Calculated properties

At the PET-OMAD-S (machine-learned potential) level, trigonal In3Al3N4Sb2 [No. 156] shows a volume of 18 Å^3/atom. At the DFT-PBEsol level, GaBSb2 [R3m] shows a mass density of 5.848 g/cc, a mean nearest-neighbour distance of 2.376 Å, a unit-cell parameter a of 3.995 Å, a c lattice constant of 19.97 Å and an average of the 4 shortest interatomic distances from the Ga site of 2.562 Å. According to DFT-PBE, MgCa2TeO6 [Fm-3m] has a volume of 12 Å^3/atom. According to DFT-HSE06, orthorhombic Sn2CO6 [No. 21] has a calculated band-gap energy of 3.3 eV. At the DFT-PBE level, rhombohedral Li2TaNbO6 [No. 148] (biaxially strained by -4.5% in the (11-20) plane, cell otherwise fixed) shows a mean nearest-neighbour distance of 1.901 Å, a minimum first-shell distance around Ta of 1.953 Å and a longest Ta–X distance (X = first-shell neighbor) of 1.977 Å. At the DFT-PBEsol level, tetragonal hafnium germanate (HfGeO4) [No. 88] (using the HfZrO4 cell parameters) shows a calculated direct band gap of 3.434 eV. According to PBE+D3(BJ)+SOC, InN [F-43m] (remark: without LO-TO splitting) has an ω_max(Γ) of 438 1/cm. In the lab, InN (F-43m) shows a highest zone-centre phonon of 457 cm⁻¹ (film, Raman scattering). According to PET-MAD-S 1.6 (machine-learned potential), triclinic Ag2MgHgAs2S6 [No. 1] (uniaxially strained by -0.75% along [100]) has a volume of 22 Å^3/atom. At the PBE0@PBE level, rhombohedral Sr2LaRuO6 [No. 148] (biaxially strained by +3% in the (11-20) plane, cell otherwise fixed) shows a calculated band-gap energy of 3.1 eV. At the LDA (VWN) level, tetragonal Pb2FeNbO6 [No. 123] (+1.5% (100) biaxial strain) shows a net magnetization of 0.3 Bohr magnetons per atom. According to DFT-PBE, tetragonal Li6SiWTe8 [No. 111] has a unit-cell parameter a of 6.671 Å, a c lattice constant of 13.13 Å, a mass density of 3.623 g/cc, a mean nearest-neighbour distance of 2.633 Å, a minimum first-shell distance around Te of 2.552 Å and a longest Te–X distance (X = first-shell neighbor) of 2.862 Å. At the B3LYP level, LaN3O6 [R3m] (-1.2% biaxial strain in the (0001) plane) shows a calculated direct band gap of 4.601 eV. According to DFT-PBEsol, monoclinic silica (SiO2) [No. 5] (remark: doubtful) has a hole effective mass (harmonic mean over directions) of 4.645 m_0. At the DFT-PBE level, tetragonal lanthanum tantalate (LaTaO4) [No. 115] (using the LuTaO4 cell parameters) shows a calculated direct band gap of 1.680 eV. According to SCAN, epsilon-tricopper antimonide (remark: doubtful: it includes the strain energy of another functional's geometry) has a formation energy from the elements of 0.1 eV atom⁻¹. Experimentally, Cu3Sb (phase not stated) has a formation enthalpy of -2.5 kcal/mol (298 K). According to DFT-PBE, tetragonal dinickel boride (Ni2B) [No. 140] (-1% (100) biaxial strain) has a c lattice constant of 4.223 Å, a mass density of 8.147 g/cc, a mean nearest-neighbour distance of 2.119 Å, a minimum first-shell distance around Ni of 2.122 Å and a longest Ni–X distance (X = first-shell neighbor) of 2.711 Å. As measured, unstrained Ni2B (CuAl2 type, I4/mcm) has a = 4.99, c = 4.244 Å and a density of 7.9 g/cm³. According to HSE06@PBE, CsTlBrF2 [Imm2] has a calculated direct band gap of 3.559 eV. According to PBE+D3(BJ), 3R-niobium diselenide [No. 160] (-3% (0001) biaxial strain) has a unit-cell parameter a of 3.314 Å, a c lattice constant of 18.77 Å, a mass density of 7.002 g/cc, a mean nearest-neighbour distance of 2.571 Å, a minimum first-shell distance around Nb of 2.570 Å and a longest Nb–X distance (X = first-shell neighbor) of 2.574 Å. As measured, unstrained NbSe2 (2H, P63/mmc) has a density of 6.3 g/cm³. As measured, unstrained NbSe2 (3R, R3m) has a = 3.45 Å. According to DFT-PBEsol, cubic Pd3Hg [No. 221] has a calculated band-gap energy of 0.0 eV. At the GW (G₀W₀@PBEsol) level, β-GaSe [P63/mmc] shows a calculated direct band gap of 1.728 eV. In experiments on it, the smallest direct gap is 1.97 eV (powder, diffuse reflectance). At the DFT-PBE level, orthorhombic CdZnTe2 [No. 31] (-1% (001) biaxial strain) shows an elastic strain energy of 1.828 meV/atom and a mean biaxial stress (tension positive) of -0.825 GPa. According to HSEsol, monoclinic Hf3Ti2CrN6 [No. 6] has a net magnetization of 0.2 Bohr magnetons per atom. According to DFT-PBE, monoclinic Mg2Hg2Se3Te [No. 8] has an average of the 4 shortest interatomic distances from the Hg site of 2.752 Å. According to DFT-PBEsol, orthorhombic HfNbTi2O8 [No. 35] (uniaxially strained by +2% along [100]) has a volume of 11 Å^3/atom.